When Zn2Mg2STe3 (Pm) is calculated with PET-OMAD-S (machine-learned potential), the ΔH_f is -0.6 eV atom⁻¹.

We ran PBE+D3(BJ) on PAsO4 (Pnma) (-2.4% biaxial strain in the (001) plane, other dimensions held) and found that its wavenumber of the lowest-lying optical phonon at the Brillouin zone centre (negative if imaginary) is 34.04 cm⁻¹.

When rock salt NiO (-2% equibiaxial strain in (001)) is calculated with rigid-ion Morse (force field) (remark: not the ground state), the energy difference ΔE with respect to the unstrained lattice is 9.744 meV atom⁻¹ and the ⟨σ_∥⟩ (tension positive) is -8.971 GPa.

When cubic perovskite TiBaO3 (-2.4% [110] uniaxial strain) is calculated with DFT-PBE, the theoretical band-gap energy is 1.7 eV. Experiment gives unstrained TiBaO3 (Pm-3m) a band gap of 3.41 eV (thermal gap from high-temperature equilibrium conductivity (above 600 C), conductivity minimum vs PO2).

We ran GW (G₀W₀@PBE) on cubic HfCaO3 and found that its theoretical band-gap energy is 5.1 eV.

We ran PBE+D3(BJ) on 2H-WSe2 (+3.6% biaxial strain in (0001), no Poisson relaxation) and found that its wavenumber of the lowest-lying optical phonon at the Brillouin zone centre (negative if imaginary) is 22.41 cm⁻¹.

We ran PBE+U on ReMn2O6 (P42/mnm) and found that its cell volume per atom is 11 Å^3/atom.

When Mg2BiCl (R3m) is calculated with MACE-MPA-0 (machine-learned potential), the ΔH_f is -0.6 eV atom⁻¹.

When ordered In0.75Ga0.25P (Cm) (+1% equibiaxial strain in (100)) is calculated with HSE06@PBE, the theoretical min. direct gap is 1.072 eV. When In0.75Ga0.25P (P63mc) is measured, the band gap is 1.6 eV (nanostructure, 10 K, photoluminescence assigned to band-to-band emission).

We ran optB88-vdW on double perovskite ScNaCs2Cl6 and found that its theoretical min. direct gap is 3.905 eV.

We ran PET-MAD-S 1.6 (machine-learned potential) on PbSi5Ge6 (P3m1) and found that its cell volume per atom is 23 Å^3/atom.

When NbTaNaKO6 (Pmmm) is calculated with vdW-DF, the electron band mass is 0.41 m_0.

When ZrSrSe3 (P63/mmc) (pressure: 1.5 GPa) is calculated with DFT-PBEsol (remark: doubtful), the density of electronic states g(E) within roughly 0.2 eV on either side of the Fermi level is 0.293 states/eV per atom.

When Co4GeSi3 (R3) (+1% biaxial strain in the (0001) plane) is calculated with DFT-PBEsol, the cell volume per atom is 11 Å^3/atom.

When a freestanding sheet of PtPI (+2% equibiaxial in-plane strain) is calculated with PET-MAD-S 1.6 (machine-learned potential), the energy difference ΔE with respect to the unstrained lattice is 7.917 meV atom⁻¹ and the average in-plane stress σ_2D (+ tensile, − compressive) is 1.608 N/m.

When Ti6C5N (P-3m1) is calculated with vdW-DF-cx (remark: doubtful: it includes the strain energy of another functional's geometry), the ΔH_f is -1.2 eV atom⁻¹.

When SnMn3N (R-3m) (+1.5% equibiaxial strain in (0001)) is calculated with WC, the magnetic moment is 0.0 μ_B/atom. When unstrained SnMn3N (perovskite, Pm-3m) is measured, the saturation moment per atom is 0.396 μB (ferromagnetic, per Mn atom).

We ran PBEsol+D3 on AgP2 (P21/c) (-1% equibiaxial strain in (001)) (remark: doubtful: the k-points may have missed a band edge, or a crossing of bands) and found that its electron band mass is 0.47 m_0.

When Zn2PH (P-6m2) (pressure: 6 GPa) is calculated with AM05, the theoretical band-gap energy is 0.0 eV.

When FeS (P4/nmm) is calculated with rev-vdW-DF2 (remark: doubtful), the energy difference ΔE with respect to the P63/mmc phase is -179.3 meV atom⁻¹.

When PbAgAs (P42/mmc) (pressure: 1.5 GPa) is calculated with SevenNet-l3i5 (machine-learned potential) (remark: without LO-TO splitting), the highest Γ-point phonon frequency is 244 cm⁻¹.

We ran DFT-PBE on In3Ag3Mg2 (P-6m2) (+1.2% equibiaxial strain in (0001)) and found that its strain along the (0001) plane normal is -1.000 %.

When TiMgO3 (P4mm) is calculated with LDA+U (remark: doubtful), the directionally averaged hole effective mass (harmonic mean) is 1.384 m_0.

We ran DFT (LDA) on a freestanding sheet of TiZrWS6 and found that its work function is 5.8 eV.

We ran MS2 on LaSe (Fm-3m) (fixed LaS cell) and found that its density of electronic states g(E) within roughly 0.2 eV on either side of the Fermi level is 0.514 states/eV per atom and its mean Fermi speed is 7.825 10⁵ m/s.

We ran DFT (LDA) on φ-In2Ag (I4/mcm) (remark: doubtful: the k-mesh, or the interpolation on it, may be too coarse) and found that its density of electronic states g(E) within roughly 0.2 eV on either side of the Fermi level is 0.378 states/eV per atom.

When Pt2Pd4Si3 (Amm2) (fixed Pd4Ni2Si3 cell) is calculated with DFT (LDA), the theoretical band-gap energy is 0.0 eV.

We ran DFT (r2SCAN) on anatase-type ZrO2 (I41/amd) (-3% equibiaxial strain in (110)) and found that its cell volume per atom is 14 Å^3/atom. As measured, unstrained ZrO2 (P21/c) has a volume of 11.70 Å³/atom (diffraction).

When MgHgZn2Te4 (P-4m2) (-0.75% uniaxial strain along [100]) is calculated with DFT-PBE, the c lattice constant is 12.88 Å, the volumetric mass density is 5.555 g/cm³, the mean NN distance is 2.727 Å, the minimum distance from Zn to its nearest neighbors is 2.687 Å, the longest Zn bond length in the first coordination shell is 2.703 Å and the ⟨ε_⊥⟩ is 0.220 %.

We ran WC on ordered Na2S0.5Se0.5 (Amm2) and found that its theoretical min. direct gap is 1.309 eV.

When SnSb (P6/mmm) (pressure: 6 GPa) is calculated with DFT (LDA), the density of electronic states g(E) within roughly 0.2 eV on either side of the Fermi level is 0.458 states/eV per atom and the mean Fermi speed is 14.58 10⁵ m/s.

When ordered Al0.8Ga0.2N (R3m) (-1.6% equibiaxial strain in (0001)) is calculated with DFT-PBEsol, the electron band mass is 0.38 m_0.